Task: estimate the hybrid DFT (HSE06) result for ZnGaAlO4 [No. 74].
Answer: computed band gap 5.1 eV

Q: What does HSEsol give for BaCd3Zn8Te12 [No. 1]?
A: The volume is 31 Å³ per atom.

Task: estimate the DFT (r2SCAN) result for the (010) surface of FeGaAl [Pmmm].
Answer: electron work function 4.8 eV

Task: estimate the r2SCAN+rVV10 result for Y2Ag2InSn [No. 156].
Answer: compression modulus 78 GPa

Task: estimate the an optimally tuned hybrid (PBE-based, with a spin-orbit correction) result for AgCd2InS4 [No. 31].
Answer: min. direct gap minus Eg (optimally tuned hybrid DFT) 0.00 eV

Task: estimate the r2SCAN+rVV10 result for FeVTe2 [No. 156].
Answer: formation energy per atom -0.2 eV/atom

Task: estimate the DFT (r2SCAN) result for Sr2Sc2Ge2O [No. 139].
Answer: formation energy per atom -1.6 eV/atom

Q: What does DFT (r2SCAN) give for a neutral La vacancy in La3Pd4Zn4 [Immm]?
A: The M_tot(with vacancy) − M_tot(pristine) is 0.00 μ_B.

Q: What does DFT (r2SCAN) give for Hf3V2Ga6(001) surface [No. 59]?
A: The E_surf is 1.8 J/m^2.

Q: What does HSE06 with spin-orbit coupling where it matters, over all directions give for Al4SiC4 [No. 62]?
A: The electron effective mass is 0.35 m0.

Q: What does DFT (r2SCAN) give for Sr7CuTi6Ir2O24 [Cm]?
A: The formation energy per atom is -2.9 eV/atom.

Q: What does hybrid DFT (HSE06) give for RbCdGeAs2 [No. 2]?
A: The computed Eg (direct) is 1.44 eV.

Task: estimate the r2SCAN+rVV10 result for BaYCuS3 [No. 63].
Answer: compression modulus 62 GPa

Task: estimate the DFT (r2SCAN) result for Pb3SnO8 [No. 154].
Answer: formation energy per atom -0.8 eV/atom

Task: estimate the r2SCAN+rVV10 result for BiCuPtS3 [P212121].
Answer: volume 20 Å³ per atom
In experiments on BiCuPtS3 (P212121), the volume is 20.32 Å³/atom (diffraction).

Task: estimate the hybrid DFT (HSE06) result for NaCH2ON5·2H2O [C2/c].
Answer: computed band gap 5.1 eV

Task: estimate the G0W0@r2SCAN result for YSc3O6 [No. 206].
Answer: computed direct–fundamental quasiparticle gap difference (G₀W₀, electron–hole interaction neglected) 0.06 eV

Q: What does hybrid DFT (HSE06) give for SiPN3 [P21]?
A: The volume is 11 Å³ per atom.

Q: What does DFT (r2SCAN) give for NbF4 [No. 139]?
A: The maximum on-site magnetic moment is 0.42 μ_B, the spontaneous magnetization is 0.00 T and the lowest energy among non-FM spin configurations, referenced to FM is -91 meV per magnetic atom.

Task: estimate the DFT (r2SCAN) result for LiY3Ga2 [No. 164].
Answer: formation energy per atom -0.5 eV/atom

Q: What does DFT (PBEsol) give for WC-type VN [P-6m2]?
A: The net magnetic moment μ is 0.0 Bohr magnetons per atom.

Task: estimate the DFT (r2SCAN) result for VO(010) surface [No. 59].
Answer: E_surf 1.4 J/m^2

Task: estimate the DFT (r2SCAN) result for scheelite-type CaWO4(112) surface.
Answer: E_surf 0.7 J/m^2

Task: estimate the r2SCAN+rVV10 result for Ti3TaAl2C2(10-11) surface [No. 156].
Answer: E_surf 2.6 J/m^2

Q: What does DFT (r2SCAN) give for a neutral Se vacancy in Cu2MgSnSe4 [No. 31] (μ_Se at the Se-rich limit)?
A: The energy of formation is 2.0 eV.

Q: What does HSE06+D3 give for GaGeTe [No. 166]?
A: The computed Eg (direct) is 0.91 eV, the computed SOC-corrected band gap is 0.60 eV, the mass density is 5.64 g/cc and the energy relative to competing phases is -1 meV/atom.
Measurements on GaGeTe (R-3m) find a density of 5.46 g/cm³ (rhombohedral, calculated from lattice parameters, X-ray).

Q: What does hybrid DFT (HSE06) give for PbSn(BO3)2 [No. 148]?
A: The formation energy per atom is -2.0 eV/atom.

Task: estimate the derived from a search for surface states (r2SCAN+rVV10) result for In3AlP4 [P-43m].
Answer: surface-to-bulk band gap ratio (semilocal DFT) 87 %

Task: estimate the r2SCAN+rVV10 result for Mg2GeO4 [Imma].
Answer: compression modulus 164 GPa
As measured, Mg2GeO4 (Pnma) has a bulk modulus of 124.6 GPa (powder, synchrotron XRD in a diamond-anvil cell).

Task: estimate the DFT (r2SCAN) result for a neutral N vacancy in ThHf2N4 [Pnma] (N-rich).
Answer: energy of formation 2.5 eV

Task: estimate the DFT (r2SCAN) result for the (100) surface of La3SiCl3 [I4132].
Answer: E_surf 0.5 J/m^2

Task: estimate the DFT (r2SCAN) result for ThNi5Si3 [No. 63].
Answer: formation energy per atom -0.7 eV/atom